compound & space group & system & method & remark & cell volume per atom [Å^3/atom] & experiment \\
\hline
trigonal CaSrSc4O8 (calcium strontium scandium oxide) & P-31m & - & DFT-PBEsol & - & 16.1 & - \\
orthorhombic TaNb2MoAs4 (tantalum niobium molybdenum arsenide) & Pmm2 & - & DFT-PBEsol & - & 16.8 & - \\
orthorhombic Ta3SnC (tantalum tin carbide) & Cmcm & - & MACE-MPA-0 (machine-learned potential) & - & 16.0 & - \\
orthorhombic Na2AlF5 (sodium aluminum fluoride) & Immm & - & DFT-PBEsol & - & 12.3 & - \\
tetragonal U2Ir2Ga intermetallic & P4/mbm & - & DFT (LDA) & doubtful & 18.8 & - \\
orthorhombic HfTiGe2O8 & Imm2 & +0.75% (001) biaxial strain & DFT (r2SCAN) & - & 10.5 & - \\
UPt2Sn & P63/mmc & - & hybrid DFT (HSE06) & doubtful & 21.9 & - \\
orthorhombic C3H5N3O8 & Cmc2_1 & -1% (001) biaxial strain & r²SCAN+rVV10 & - & 9.6 & unstrained C3H5N3O8 (Cmc21): volume 10.48 Å³/atom (293 K, diffraction) \\
tetragonal In3P2Sb & I4/mmm & at 1 GPa & hybrid DFT (HSE06) & - & 22.9 & - \\
tetragonal Y4HfRh5 intermetallic & P4/mmm & - & PET-OMat-S (machine-learned potential) & - & 19.6 & - \\
rhombohedral Ba4TiRu3O12 (barium titanium ruthenium oxide) & R-3m & at 7.5 GPa & DFT (r2SCAN) & - & 12.9 & - \\
orthorhombic Pt2Al intermetallic & Pnma & -2.4% (010) biaxial strain & EAM (force field) & doubtful: it relaxed to a cell whose proportions differ from the given one's by over 8% & 14.8 & - \\